{"compound": "Zr4GaN4", "space_group": "Cmcm", "system": "neutral missing Ga atom", "method": "r2SCAN meta-GGA", "change of the net moment by a vacancy [μB]": 0.00}
{"compound": "Sn6TiO8", "space_group": "F-43m", "method": "r²SCAN+rVV10", "density [g/cm³]": 5.00, "energy above competing phases [meV/atom]": 96, "cohesive energy [eV/atom]": 4.99}
{"compound": "PaLaO4", "space_group": "R-3m", "method": "r2SCAN meta-GGA", "energy of formation [eV/atom]": -4.00}
{"compound": "AlFe4Si3", "space_group": "R3", "system": "(11-23)-oriented surface", "method": "r2SCAN meta-GGA", "surface energy [J/m2]": 1.97}
{"compound": "Au2SrF8", "space_group": "P4/nnc", "method": "r²SCAN+rVV10", "density [g/cm³]": 6.47, "energy above competing phases [meV/atom]": 26, "cohesive energy [eV/atom]": 3.59}
{"compound": "BSe", "space_group": "Cmc21", "method": "r²SCAN+D4", "volume [Å³/atom]": 16.7}
{"compound": "Ga3Mn5", "space_group": "Cmmm", "method": "r2SCAN meta-GGA", "energy of formation [eV/atom]": -0.18}
{"compound": "Ga2La", "space_group": "P6/mmm", "method": "r2SCAN meta-GGA", "volume [Å³/atom]": 23.9, "experiment": "volume 23.72 Å³/atom (293 K, diffraction)"}
{"compound": "VLiO2", "space_group": "P63/mmc", "method": "r2SCAN meta-GGA", "volume [Å³/atom]": 8.1}
{"compound": "Cd5Hg5Te2Se2S6", "space_group": "I-4", "method": "r²SCAN+rVV10", "density [g/cm³]": 6.55, "energy above competing phases [meV/atom]": 39, "cohesive energy [eV/atom]": 2.42}
{"compound": "BiO2", "space_group": "P2/c", "method": "HSE06 hybrid DFT", "calculated least direct gap [eV]": 1.69, "calculated band gap with spin-orbit coupling [eV]": 1.10, "experiment": "BiO2 (C2/c): band gap 2.0 eV (powder)"}
{"compound": "SbSeBr", "space_group": "Pnma", "system": "(102)-oriented surface", "method": "r²SCAN+D4", "surface energy [J/m2]": 0.22}
{"compound": "Cd7BeTiSi7As12P4", "space_group": "P1", "method": "B3LYP", "net moment [μB/atom]": 0.00}
{"compound": "V2MnSe3", "space_group": "P63/mmc", "method": "r2SCAN meta-GGA", "density [g/cm³]": 5.71, "energy above competing phases [meV/atom]": 44, "cohesive energy [eV/atom]": 4.34}
{"compound": "ScCuSi", "space_group": "P63/mmc", "method": "r2SCAN meta-GGA", "net moment [μB/atom]": 0.00}
{"compound": "CdHg8PbTl2Rb4S16", "space_group": "P1", "method": "r²SCAN+rVV10", "density [g/cm³]": 5.68, "energy above competing phases [meV/atom]": 74, "cohesive energy [eV/atom]": 2.61}
{"compound": "MnCuS2", "space_group": "R3m", "method": "the study of a magnetic slab (r²SCAN)", "rise of the most magnetic element's moment at the face [μB]": -0.13}
{"compound": "AgAl2Br8", "space_group": "C2/m", "method": "r²SCAN+rVV10", "volume [Å³/atom]": 31.4}
{"compound": "InGa3Te4", "space_group": "Pm", "method": "r²SCAN+rVV10", "energy of formation [eV/atom]": -0.41}
{"compound": "VS", "space_group": "P1", "method": "r2SCAN meta-GGA", "volume [Å³/atom]": 16.2, "experiment": "VS (P63/mmc): volume 14.21 Å³/atom (diffraction)"}
{"compound": "GaMgCuSe3", "space_group": "Cc", "system": "(101)-oriented surface", "method": "r²SCAN+rVV10", "surface energy [J/m2]": 0.60}
{"compound": "Ti2SrBa2O7", "space_group": "I4/mmm", "system": "(001)-oriented surface", "method": "r2SCAN meta-GGA", "semilocal ionisation energy [eV]": 3.29, "semilocal electron affinity [eV]": 0.94}
{"compound": "Ca4Sb6O19", "space_group": "I23", "method": "r2SCAN meta-GGA", "density [g/cm³]": 5.02, "energy above competing phases [meV/atom]": 73, "cohesive energy [eV/atom]": 4.78}
{"compound": "SnNaN", "space_group": "R3m", "method": "r²SCAN+rVV10", "energy of formation [eV/atom]": -0.21}
{"compound": "Al5Cu5GeO12", "space_group": "Pm", "method": "r²SCAN+U+rVV10", "density [g/cm³]": 5.18, "energy above competing phases [meV/atom]": 31}
{"compound": "La3Ga3Mo2O12", "space_group": "P1", "method": "r2SCAN meta-GGA", "energy of formation [eV/atom]": -2.55}
{"compound": "IrTi2Li", "space_group": "P4/nmm", "method": "DFT (PBEsol)", "density [g/cm³]": 7.56, "energy above competing phases [meV/atom]": 193, "states at Fermi level [per eV per atom]": 0.75}
{"compound": "SrCo2O4", "space_group": "Pmmn", "method": "HSE06 hybrid DFT", "calculated least direct gap [eV]": 4.12, "density [g/cm³]": 5.62, "energy above competing phases [meV/atom]": -29}
{"compound": "perovskite GaYO3", "space_group": "Pnma", "method": "r2SCAN meta-GGA", "shear modulus [GPa]": 94, "Young's modulus [GPa]": 245}
{"compound": "CsCl-type HgLi", "space_group": "Pm-3m", "method": "r2SCAN meta-GGA", "volume [Å³/atom]": 17.9, "experiment": "volume 17.76 Å³/atom (diffraction)"}
{"compound": "Hf3Pb2C2", "space_group": "C2/m", "method": "r2SCAN meta-GGA", "density [g/cm³]": 12.32, "energy above competing phases [meV/atom]": 62, "cohesive energy [eV/atom]": 6.40, "states at Fermi level [per eV per atom]": 0.32}
{"compound": "Sn2P2Se6", "space_group": "R-3", "method": "r²SCAN+rVV10", "density [g/cm³]": 4.70, "energy above competing phases [meV/atom]": 45, "cohesive energy [eV/atom]": 3.27, "experiment": "Sn2P2Se6 (phase not stated): density 5.08 g/cm³ (monoclinic)"}